Q: What does LDA (VWN) give for InY2N3 (space group I4/mmm)?
A: The calculated direct gap E_g,dir is 0.686 eV.

Task: estimate the PBE result for ordered Ta1.5Nb0.5O5 (space group Pm) (+2.4% biaxial strain in the (001) plane) (remark: doubtful).
Answer: electron effective mass 0.71 mₑ

Task: estimate the PBE result for ordered In0.25Al0.75P0.5As0.5 (space group Pm) (remark: doubtful).
Answer: low-frequency dielectric constant 12.2

Q: What does MACE-MPA-0 (machine-learned potential) give for Al4CuMgO8 (space group F-43m) (-2% uniaxial strain along [001])?
A: The cell volume per atom is 9.7 Å3/atom.

Task: estimate the PBEsol result for tetragonal tungstia (space group P4/ncc) (-3% uniaxial strain along [110]) (remark: doubtful).
Answer: hole effective mass (harmonic mean over directions) 1.781 mₑ and strain energy 9.915 meV/atom

Task: estimate the PBE result for frohbergite (iron ditelluride).
Answer: mass density 8.105 g/cc, average nearest-neighbor distance ⟨d_NN⟩ 2.554 angstrom, a-axis length 5.245 angstrom, b lattice parameter 6.247 angstrom, unit-cell parameter c 3.890 angstrom and mean Te-site bond distance (CN = 4) 2.657 angstrom
In experiments on FeTe2 (Pnnm), the density is 8.057 g/cm³ (frohbergite, calculated from X-ray cell) and a = 5.29, b = 6.27, c = 3.86 Å (on the paper's own axes).

Q: What does MACE-MPA-0 (machine-learned potential) give for ordered Ge0.5Si0.5O2 (space group P2_1/c)?
A: The cell volume per atom is 8.9 Å3/atom.

Q: What does PBE+U give for Mn5CuO8 (space group I-4m2)?
A: The total magnetic moment per atom is 1.43 μB/atom.

Q: What does PBE give for SbGaS2Te (space group Imm2)?
A: The a-axis length is 7.356 angstrom, the b lattice parameter is 8.905 angstrom, the unit-cell parameter c is 9.866 angstrom, the mass density is 3.939 g/cc and the average nearest-neighbor distance ⟨d_NN⟩ is 2.464 angstrom.

Q: What does vdW-DF give for romarchite (tin(II) oxide) (remark: doubtful: it relaxed to a cell whose proportions differ from the given one's by over 8%)?
A: The calculated direct gap E_g,dir is 1.757 eV.
In the lab, SnO (P4/nmm) shows a smallest direct gap of 2.27 eV.

Task: estimate the PBEsol result for In3Au2Sb (space group R3m) (+2% biaxial strain in the (0001) plane) (remark: doubtful).
Answer: strain energy 5.069 meV/atom

Task: estimate the PBE result for AlCuAg2 (space group Pmm2) (on the lattice of Ag2CuSn).
Answer: average nearest-neighbor distance ⟨d_NN⟩ 2.766 angstrom and mean Al-site bond distance (CN = 12) 2.943 angstrom

Q: What does SevenNet-0 (machine-learned potential) give for Sn2LaKO6 (space group I-42m)?
A: The formation energy per atom is -2.12 eV/atom.

Task: estimate the SCAN result for WSiC2 (space group P6_3mc) (remark: doubtful: it includes the strain energy of another functional's geometry).
Answer: formation energy per atom 0.34 eV/atom

Q: What does PET-OMAD-S (machine-learned potential) give for anatase hafnium(IV) oxide?
A: The cell volume per atom is 13.8 Å3/atom.
Experiment gives HfO2 (P21/c) a volume of 11.53 Å³/atom (diffraction).

Q: What does PBEsol give for a sheet of WS2 (tungsten(IV) sulfide) (+3.2% uniaxial strain in its plane, at right angles to a shortest lattice vector)?
A: The calculated bandgap energy is 1.71 eV.

Task: estimate the rSCAN result for Ti3NbSi8 (space group Pmm2) (+1% uniaxial strain along [100]) (remark: doubtful: the average over energy may be far from the value at the Fermi level itself, and can even change the other way).
Answer: electronic DOS in a window of about ±0.4 eV centered on the Fermi energy 0.304 states/eV per atom

Q: What does r²SCAN give for Mn2SrAs2 (space group P-3m1) (no spin)?
A: The electronic DOS in a window of about ±0.4 eV centered on the Fermi energy is 1.068 states/eV per atom.

Task: estimate the PBE result for Cu2CdO3 (space group Cm).
Answer: mean Cu-site bond distance (CN = 4) 1.989 angstrom

Q: What does LDA give for AsGaSe2Te (space group R3m)?
A: The density of states at the Fermi level is 0.088 states/eV per atom.

Task: estimate the AM05+U result for Ti3SrBa2O9 (space group Cmmm).
Answer: electron effective mass 0.60 mₑ

Task: estimate the PBE result for a sheet of MoTiTe4 (remark: doubtful).
Answer: workfunction 5.10 eV

Q: What does GFN1-xTB (tight binding) give for Bi2Se (space group P-3m1) (+1% biaxial strain in the (0001) plane) (remark: doubtful: it relaxed to a cell whose proportions differ from the given one's by over 8%)?
A: The strain energy is 0.412 meV/atom and the average in-plane stress (tensile positive) is 0.386 GPa.

Task: estimate the PBE+D3 result for LiAgF2 (space group R-3m).
Answer: elastic stiffness coefficient c11 78.50 GPa, elastic stiffness coefficient c12 26.23 GPa, elastic stiffness coefficient c13 24.50 GPa, elastic stiffness coefficient c33 234.7 GPa and elastic stiffness coefficient c44 -3.85 GPa